First-principles data

Compound	Symmetry	Method	Remark	Result	measured
gold monoiodide (AuI)	#138	DFT (PBEsol)	-	formation energy from the elements 0.01 eV/atom	formation enthalpy 0 eV/atom (powder, 298.15 K, evaluated thermochemical table)
lanthanum hexaboride (LaB₆)	#221	optB86b-vdW	-	mean atomic volume 10.2 Å3/atom	volume 10.26 Å³/atom (diffraction)
KYbSiS4	P21	r2SCAN+D3	in its own antiferromagnetic order	total magnetic moment per atom 0.00 Bohr magnetons per atom	-
Pb₃(B₃O₇)(NO₃)	#62	SCAN	-	formation energy from the elements -1.70 eV/atom	-